Computed values

Compound, Space group, Case, Method, Result, experiment
hexagonal SiC, #187, -1% equibiaxial strain in (0001), rev-vdW-DF2, out-of-plane strain normal to (0001) 0.203 %, -
zinc-blende AlP, -, +0.8% equibiaxial strain in (110), r2SCAN+D3(BJ), strain energy Es 1.507 meV per atom; mean in-plane stress σ∥ (positive = tensile) 1.525 GPa, -
trigonal Pt2Ga3, #164, -, DFT (r2SCAN), mean atomic volume 16.4 Å³/atom, volume = 15.95 Å³/atom (diffraction)
rock-salt TiN, -, -, DFT-PBEsol, mean atomic volume 9.3 Å³/atom, volume = 9.49 Å³/atom (diffraction)